Calculated properties

- full-Heusler Fe₂NbAl (Fm3̄m): r2SCAN cell volume per atom 13 Å³ per atom
- ScNi₂Al (Fm3̄m): r2SCAN ρ_calc 5.80 g cm⁻³, ΔE vs. competing phases -5 meV/atom, atomization energy per atom 4.85 eV per atom, DOS(EF) 0.54 per eV per atom
- Pt2Si (I4/mmm): r2SCAN formation energy from the elements -0.8 eV per atom; vs experiment: formation enthalpy = -213 kJ/mol (298 K)
- titanium nitride bromide (R3̄m): r²SCAN+D4 conduction-band density of states effective mass 3.86 m0, smallest splitting between the lowest and next conduction bands near the conduction band minimum 0.85 eV, lightest principal electron mass 0.84 m0, splitting between the lowest and next conduction bands at the conduction band minimum 0.87 eV, density of states effective mass of holes mdh 1.77 m0, smallest energy separation to the next band among states near the valence band maximum 0.33 eV
- YAgS₂ (P3m1), temperature: 300: Boltzmann equation in PET-OMAD (on a structure that the potential relaxed and DFT didn't) MLIP-BTE mean free path Λ50 at 50% thermal conductivity accumulation at room temperature 9.5 nm
- fluorite-type scandium dihydride (Fm3̄m): isotropic Eliashberg theory in r²SCAN Tc (isotropic Migdal–Eliashberg) 0.0 K
- potassium silicofluoride (P3̄m1): PBEsol ε∞ 2.02, frequency of the softest optical mode at the Brillouin-zone center 72 cm⁻¹, ω_max(Γ) with LO–TO splitting 788 cm⁻¹
- LiZnSb (F-43m): r²SCAN+rVV10 magnetization M 0.0 μ_B/atom
- actinium dihydride (Fm3̄m): anisotropic Eliashberg theory in r²SCAN superconducting transition temperature from anisotropic Eliashberg theory with the r2SCAN functional 0.0 K
- potassium magnesium carbonate (R3̄m): r2SCAN formation energy from the elements -2.1 eV per atom
- lithium hexafluorostannate (P3̄1m): r2SCAN magnetization M 0.0 μ_B/atom
- CeCoSi2 (Cmcm): PBE ρ_calc 6.31 g cm⁻³, ΔE vs. competing phases -23 meV/atom, atomization energy per atom 5.41 eV per atom, DOS(EF) 0.89 per eV per atom
- antifluorite lithium telluride (Fm3̄m): r²SCAN, harmonic upper edge divided by lower edge of the lowest-frequency gap in the r2SCAN phonon spectrum (set to 1 without a gap) 2.08, phonon cutoff frequency from r2SCAN 399 cm⁻¹, minimum optical phonon frequency at q = 0 (r2SCAN, imaginary given as negative) 250 cm⁻¹
- trirutile lithium hexafluorogermanate: r²SCAN+rVV10 ρ_calc 3.73 g cm⁻³, ΔE vs. competing phases -78 meV/atom, atomization energy per atom 4.41 eV per atom
- Cs2LiScI6 (Fm-3m): r²SCAN+rVV10 ρ_calc 4.54 g cm⁻³, ΔE vs. competing phases 10 meV/atom, atomization energy per atom 3.20 eV per atom
- ScPt₂Si (Cmcm), (112) surface plane: r2SCAN work function φ 4.6 eV
- lithium hexafluorotantalate (Fm3̄m): PBEsol (remark: without LO-TO splitting) ω_max(Γ) 699 cm⁻¹
- Zn₃BeTe₄ (P4̄3m): r²SCAN+rVV10 cell volume per atom 27 Å³ per atom
- Sr₂YSbO₆ (Fm3̄m): r²SCAN, of the electrons alone, at long wavelengths refr. index 1.920, Δn 0.000
- Hf₂TlC MAX phase: r2SCAN formation energy from the elements -0.7 eV per atom
- TmPt₂Si₂ (I4/mmm), (101) surface plane: r2SCAN work function φ 3.6 eV
- lithium hexafluorotitanate (P4₂/mnm): r²SCAN+rVV10 rigidity modulus 34 GPa, Young modulus 85 GPa
- K₂CuTaSe₄ (Fddd): r²SCAN+rVV10 cell volume per atom 28 Å³ per atom; vs experiment: volume = 28.92 Å³/atom (293 K, diffraction)
- Li₃LaAs₂ (P3̄m1): r2SCAN magnetization M 0.0 μ_B/atom
- MnP-type platinum silicide: r2SCAN signed spin polarisation of the current (majority +, minority −) 0.0 %, lowest plasma frequency ωp along any direction 4.58 eV, largest principal plasma frequency 4.99 eV, ρλ product 17.1 10⁻¹⁶ Ω m², resistivity × electron MFP, best axis 15.4 10⁻¹⁶ Ω m², resistivity × electron MFP, worst axis 19.2 10⁻¹⁶ Ω m²
- RbLuO2 (R-3m): a calculation of effective masses (r²SCAN on HSE06's structure, without spin-orbit coupling) r2SCAN-calculated average mh* 1.90 m0, conduction-band density of states effective mass 1.28 m0, lightest principal electron mass 0.53 m0, electron effective mass in the heaviest direction 0.66 m0, splitting between the lowest and next conduction bands at the conduction band minimum 2.82 eV, density of states effective mass of holes mdh 3.92 m0
- L10 CoNi: r2SCAN magnetization M 1.3 μ_B/atom; vs experiment: CoNi (Fm-3m): saturation moment per atom = 1.2 μB (extrapolated to 0 K and infinite field, magnetic induction)
- Ca₂BiCl (R3̄m): r²SCAN+rVV10 (remark: without LO-TO splitting) ω_max(Γ) 203 cm⁻¹
- ZrBeB (P6̄m2): linear response in PBEsol dimensionless e-ph coupling constant 0.39
- hafnium indium carbide MAX phase: PBEsol ρ(300 K) 12 uOhm cm; vs experiment: resistivity = 55 μΩ cm (211 MAX phase, 300 K)
- ordered CsIn₀.₅Al₀.₅F₃ (Fm3̄m), gap: HSE06, wavelength: 193, thickness: 500: an independent-particle absorption spectrum (r²SCAN, shifted to HSE06's gap) Abbe no. 32.1
- potassium hexafluoronickelate (Fm3̄m): r²SCAN+rVV10 formation energy from the elements -2.5 eV per atom; vs experiment: formation enthalpy = -1963 kJ/mol (at 298 K, by solution calorimetry)